First-principles data

| Crystal | Symmetry | System | measured | Theory | Atomic volume [Å^3/atom] |
|---|---|---|---|---|---|
| BiCuOSe | #129 | - | - | hybrid DFT (HSE06) | 17.3 |
| Hg6(PF6)Te4F3 | #146 | spin-unpolarized | - | DFT (r2SCAN) | 29.6 |
| LiYCu2As2 | #164 | spin-unpolarized | - | DFT (r2SCAN) | 16.4 |
| Th4Si3Te2 | #166 | - | - | DFT (r2SCAN) | 27.5 |
| Li2MgAl3 | #141 | - | - | DFT-PBEsol | 17.0 |
| Cs2LiPS4 | #5 | - | - | DFT (r2SCAN) | 30.7 |
| DyHS | P-6m2 | - | - | DFT (r2SCAN) | 15.1 |
| CaCu4Ga | #187 | - | - | DFT (r2SCAN) | 15.3 |
| Sr2AsCl | #141 | - | - | DFT (r2SCAN) | 30.9 |
| SrTi(PO4)2 | #15 | - | volume 12.90 Å³/atom (293 K, diffraction) | DFT (r2SCAN) | 13.0 |
| Li2BaPt2 | #139 | - | - | DFT (r2SCAN) | 20.8 |
| AgCu2SbTe4 | #121 | - | - | DFT (r2SCAN) | 29.5 |
| SrCaIBr3 | #4 | - | - | r²SCAN+rVV10 | 32.5 |
| Na3Al3(BO3)4 | #220 | - | - | DFT (r2SCAN) | 12.3 |
| CdZn2 | #227 | - | - | DFT (r2SCAN) | 16.6 |
| SmTaO4 | P21/c | - | - | DFT (r2SCAN) | 12.9 |